With HSEsol, we obtain for CrBe7Sn8Sb16 [I-4, no. 82] a volume per atom of 27.7 Å³ per atom.
In the lab, FeVO4 (Cmcm) shows a volume of 11.86 Å³/atom (diffraction). Calculations on wolframite-type FeVO4 [P2/c] with r2SCAN+U yield a volume per atom of 9.9 Å³ per atom.
Calculations on Nb3Al3C [Fd-3m, no. 227] with r2SCAN yield a volume per atom of 14.7 Å³ per atom.
With HSE06, we obtain for NaY(PO4)F [C2/m, no. 12] a volume per atom of 12.1 Å³ per atom.